First-principles data

PET-OMat-S (machine-learned potential) run on Zr6MoAg [C2/m] finished: G_VRH = 34.55 GPa, VRH-averaged elastic modulus E = 93.00 GPa, Poisson's ratio (Voigt–Reuss–Hill average) = 0.346, speed of sound (longitudinal, polycrystalline) = 4.472 km/s, polycrystalline transverse sound velocity = 2.170 km/s, Debye characteristic temperature from elastic data = 262.1 K
PBEsol run on Ta2NbB6 [P-31m], point defect v_B^×, 27 atoms/cell finished: electronic density of states near the Fermi level (within about 0.4 eV) = 0.263 states/eV per atom
r2SCAN run on Co3Pt2Ni3 [P-4m2], point defect Pt_Ni^× (next to 4 Co, 4 Ni and 4 Pt), 32 atoms/cell finished: electronic density of states near the Fermi level (within about 0.4 eV) = 0.800 states/eV per atom, spin polarization P close to the Fermi level = -65.55 %, net magnetic moment of the simulation cell (spin only) = 36.47 Bohr magnetons, highest spin magnetic moment among all atomic sites = 2.146 Bohr magnetons
HSE06 run on Mg3Hf2TiN6 [C2/m], (100) surface, film thickness 6.6 Å finished: ionisation energy = 4.35 eV
rMS-RPBEl run on Li8PtO6 [R-3], point defect N_O, dopant: N, 16.7% finished: net magnetic moment of the simulation cell (spin only) = 1 Bohr magnetons, highest spin magnetic moment among all atomic sites = 0.478 Bohr magnetons
mBEEF run on Cs2AgIrCl6 [Fm-3m] (remark: doubtful: it includes the strain energy of another functional's geometry) finished: E_f = -1.28 eV atom⁻¹
PBEsol run on Au7Ag2 [P-31m], Zn substituting for Au (next to 6 Ag and 6 Au), 1 in 21 (remark: doubtful) finished: electronic density of states near the Fermi level (within about 0.4 eV) = 0.292 states/eV per atom
HISS run on wolframite-type MgWO4 [P2/c], point defect Mo_Mg, 1 out of 4 finished: calculated largest energy gap near the Fermi level = 2.130 eV, calculated HOMO-LUMO energy gap ΔEHL = 1.647 eV, net magnetic moment of the simulation cell (spin only) = 4 Bohr magnetons; vs observed: undoped MgWO4 (P2/c): band gap 4.95 eV (77 K, excitation threshold of thermally stimulated luminescence)
PBEsol run on W2MoGe3Si3 [Cm], point defect v_Si^× (next to 3 Ge, 2 Mo, 2 Si and 3 W), 27 atoms/cell finished: electronic density of states near the Fermi level (within about 0.4 eV) = 0.360 states/eV per atom
SOGGA run on Ru4Rh5 [I4/mmm], point defect Fe_Rh (next to 8 Rh and 4 Ru), 1 out of 15 (remark: doubtful: it includes the strain energy of another functional's geometry) finished: energy of substitution = 0.36 eV
PBEsol run on CaFeTaO5 [C2/c] finished: lattice parameter a = 6.784 Å, cell length b = 9.085 Å, c = 7.462 Å
r2SCAN run on NbNiAs [Pnma], (001) surface, 14.4 Å film finished: electronic density of states near the Fermi level (within about 0.2 eV) = 0.508 states/eV per atom
r2SCAN-L run on Cr2Ru [Fd-3m], point defect v_Cr^×, 24 atoms/cell finished: electronic density of states near the Fermi level (within about 0.4 eV) = 1.000 states/eV per atom
PBEsol run on LuRhSn [P-62m], (10-10) surface, film thickness 19.5 Å finished: electronic density of states near the Fermi level (within about 0.2 eV) = 0.632 states/eV per atom
PBEsol run on B2 VRu, point defect Ge_V, 1 out of 16 finished: energy of substitution = -0.88 eV
r2SCAN+D3(BJ)+SOC run on BaPd2Ge [P63/mmc] (remark: doubtful: it includes the strain energy of another functional's geometry) finished: E_f = -0.66 eV atom⁻¹